First-principles data

According to r2SCAN, a RhNiAs(100) slab (P4/nmm, No. 129) (t_film = 7.1 Å) has a DOS near EF (about ±0.2 eV) of 0.564 states/eV per atom.
At the PBE level, an As atom occupying a Si lattice site in ordered Ge0.875Si0.125 (R3, No. 146) (sublattice concentration 1/4) (remark: doubtful: it includes the strain energy of another functional's geometry) shows a substitutional energy of -0.13 eV.
At the PBEsol level, VWO4 (Pc, No. 7) shows a magnetic moment of 0.18 μ_B/atom.
At the SevenNet-l3i5 (machine-learned potential) level, Au4CoCuSn2 (I4mm) shows a highest Gamma-point phonon wavenumber of the calculated cell of 156.3 1/cm.
According to PET-OMat-S (machine-learned potential), ordered Hf0.8Zr0.2N (I4/mmm, No. 139) has a bulk modulus B0 of 252 GPa.
In experiments on Bi2Te2S (R-3m), the volume is 32.29 Å³/atom (diffraction). At the MACE-MPA-0+D3(BJ) (machine-learned potential) level, tetradymite Bi2Te2S shows a mean atomic volume of 30.9 Å^3/atom.
At the PBEsol level, Sb (C2/m) (under +0.75% of biaxial strain in the (11-20) plane) (remark: doubtful) shows a DOS near EF (about ±0.4 eV) of 0.183 states/eV per atom.
According to PBEsol, a MnFe6(001) slab (C2/m, No. 12) (t_film = 7.2 Å) (remark: doubtful) has a workfunction of 4.56 eV.
According to WC, the (11-20) surface of ZnSnCTe (R3m) (5.7 Å film) has a surface formation energy of 0.46 J/m².
At the PBE level, a TaMo(100) slab (Cmmm, No. 65) (t_film = 6.5 Å) shows an average distance from each atom to its closest neighbor of 2.652 Å, a geometric slab thickness excluding atomic radii of 4.712 Å and a shortest interatomic distance of 2.635 Å.
According to LDA, the (010) surface of PtNiSi2 (Pmc21) (17.2 Å film) has a DOS near EF (about ±0.2 eV) of 0.416 states/eV per atom.
At the PBE+D3 level, a (001)-oriented slab of cesium iodide (≈12 Å thick, Cs → Rb substitution at the outermost Cs sites) shows a calculated minimum direct band gap of 3.726 eV.
According to PBEsol, a (001)-oriented slab of tantalum metal (≈13 Å thick, Ta → Fe substitution at the outermost Ta sites) has an average distance from each atom to its closest neighbor of 2.689 Å, a separation of the outermost nuclei along the surface normal of 10.45 Å and a nearest-neighbour separation between a substitutional atom and the host film of 2.565 Å.
According to r2SCAN, a Ge atom occupying an As lattice site in Mg6As2BiSb (Fmm2, No. 42) (sublattice concentration 1/10) has a calculated widest gap in the density of states around EF of 0.550 eV and a calculated energy of the lowest unoccupied state relative to the highest occupied state of 0.000 eV.
When CdTe (F-43m) is measured, the volume is 34.01 Å³/atom (diffraction). At the PBE level, cadmium telluride shows a mean atomic volume of 36.2 Å^3/atom.
At the PBE level, CrMnB8 (C2/m) shows a shortest interatomic distance of 1.724 Å.
According to PBE+D3(BJ), a Sb atom occupying a Se lattice site in ordered AlSe0.5S0.5 (P-6m2, No. 187) (sublattice concentration 1/8) has a calculated widest gap in the density of states around EF of 0.421 eV and a calculated energy of the lowest unoccupied state relative to the highest occupied state of 0.000 eV.
According to HSEsol, YSc2In2N5 (C2/m, No. 12) has a calculated electronic band gap of 2.47 eV.
According to PBEsol, a WMo2(10-10) slab (P-3m1, No. 164) (t_film = 3.8 Å) has an average distance from each atom to its closest neighbor of 2.441 Å, a geometric slab thickness excluding atomic radii of 2.207 Å and a shortest interatomic distance of 2.327 Å.
In the lab, GeBi2Te4 (R-3m) shows a band gap of 0.19 eV (trigonal). At the r2SCAN+rVV10 level, GeBi2Te4 (R-3m, No. 166) shows a calculated minimum direct band gap of 0.727 eV.
According to PBE+D3, the neutral Al vacancy (site 1 of 3) in ordered Al0.75Ga0.25P (Cm, No. 8) (32-atom simulation cell, with respect to the elemental phases) (remark: doubtful: it includes the strain energy of another functional's geometry) has a defect formation enthalpy ΔHf of 4.72 eV.
According to PBEsol, the neutral N vacancy in a sheet of aluminum nitride (32-site supercell) has a net spin magnetization integrated over the cell of 1 μB and a maximum atom-resolved spin moment of 0.012 μB.
At the r2SCAN level, a neutral Ni antisite on the Si site (4-fold site) in CoNiSi4 (R-3m, No. 166) (24-site supercell) shows a DOS near EF (about ±0.4 eV) of 0.353 states/eV per atom.
As measured, Cd0.2Zn0.8Se (alloy, zincblende, F-43m) has a band gap of 2.37 eV (film, 300 K, spectroscopic ellipsometry). According to vdW-DF-cx, an ordered Cd0.2Zn0.8Se(100) slab (I-4m2, No. 119) (t_film = 8.1 Å) has a calculated electronic band gap of 1.96 eV.